formula, symmetry, system, functional, result, expt.
KNbS2, P63/mmc, -, DFT (PBE), formation energy -1.2 eV per atom, -
monoclinic MgCl2·2H2O, C2/m, -, rev-vdW-DF2, magnetic moment 0.0 μB per atom, -
monoclinic Cs2Zn3TeS3, C2/m, -, r²SCAN+rVV10, volume 27 Å³ per atom, -
Mn3CrO8, P1, -, r²SCAN+U, formation energy -1.9 eV per atom, -
CsSnI3, Pnma, -, r²SCAN+rVV10, theoretical band gap 0.8 eV, -
Na2BaMg(PO4)2, P-3, -, the RPA on the volume (on PBEsol's orbitals), volume by the RPA 12.13 Å³ per atom, volume = 12.17 Å³/atom (diffraction)
tetragonal Bi2GeO4F2, I4/mmm, -, DFT (PBE), theoretical band gap 2.1 eV, -
perovskite KNiF3, -, transition: Néel, r²SCAN+U fit to orders, Curie-Weiss temperature by the fit to orders -290 K; magnon bandwidth by the fit to orders 69 meV; magnon speed by the fit to orders 24.4 km/s, Curie-Weiss temperature = -851 K (fit above 650 K)
tetragonal WOsIr3Cu5, P4/mmm, non-spin-polarized, DFT (PBE), density 15.70 g/cm³; cohesive energy 5.71 eV/atom; states at Fermi level 0.51 per eV per atom, -
NiPdF4, I41md, -, r²SCAN+U fit to orders, Curie-Weiss temperature by the fit to orders -214 K; mean-field Néel temperature by the fit to orders 167 K, -
orthorhombic VO(OH), Pmn21, -, r2SCAN meta-GGA, formation energy -2.1 eV per atom, -
LaSbTe, P4/nmm, -, rev-vdW-DF2, theoretical band gap 0.0 eV, -
monoclinic CsCrCl3, Cc, -, r²SCAN+U+rVV10, density 3.63 g/cm³; energy above competing phases -30 meV/atom, -
LiB2F7, C2/m, -, r2SCAN meta-GGA, magnetic moment 0.0 μB per atom, -
orthorhombic BaIn2Te4, Cccm, -, HSE06 hybrid DFT, theoretical band gap 1.7 eV, -
monoclinic CsTaCl6, C2/c, -, DD-r²SCANH with spin-orbit coupling, excess of the least direct gap over the band gap by DD-r2SCANH 0.02 eV, -